{"compound": "PbTa2O6", "space_group": "P4/mmm", "method": "r2SCAN", "average volume per atom [Å³ per atom]": 13.9}
{"compound": "MgTiRhAl", "space_group": "F-43m, no. 216", "method": "PET-OMAD-S+D3(BJ) (machine-learned potential)", "lowest zone-centre optic mode frequency (negative when imaginary) [cm-1]": 186.7}
{"compound": "Ca2LaTaO6", "space_group": "C2/m, no. 12", "method": "DD-r2SCANH", "calculated Eg [eV]": 5.96}
{"compound": "SrNiZnGa", "space_group": "R3m, no. 160", "method": "PBEsol+DMFT", "calculated Eg [eV]": 0.00}
{"compound": "ordered Si0.5Ge0.5", "space_group": "Cm, no. 8", "system": "at 3 GPa", "method": "HSE06", "calculated Eg (direct) [eV]": 1.511}
{"compound": "Y2MnRe3Al4C2", "space_group": "Fmmm", "method": "PBEsol+DMFT", "long-time d-shell moment in the paramagnet (maximum over sites) [μB]": 1.414, "largest instantaneous d-shell moment m_inst [μB]": 2.316, "m*/m_band": 1.964}
{"compound": "CsCl-type MgO", "method": "evGW0@PBEsol", "calculated Eg (direct) [eV]": 6.174, "experiment": "MgO (rock-salt, Fm-3m): band gap 7.8 eV (approximate)"}
{"compound": "CaIrO3-type MgSiO3", "method": "PET-OMAD-S (machine-learned potential)", "average volume per atom [Å³ per atom]": 8.2, "experiment": "MgSiO3 (Pbca): volume 10.42 Å³/atom (diffraction)"}
{"compound": "WAlO4", "space_group": "Cmmm", "system": "+1.2% biaxial strain in the (010) plane", "method": "HSE06", "average volume per atom [Å³ per atom]": 10.0, "experiment": "unstrained WAlO4 (C2/m): volume 9.78 Å³/atom (diffraction)"}
{"compound": "MgHfIrAl", "space_group": "F-43m, no. 216", "method": "SCAN", "calculated Eg (direct) [eV]": 1.451}
{"compound": "GaB3N4", "space_group": "Cm", "method": "PBEsol", "conduction-band effective mass [m_0]": 0.48}
{"compound": "Ti2RhPtPb2", "space_group": "P-6m2, no. 187", "method": "r2SCAN", "ΔHf [eV/atom]": -0.32}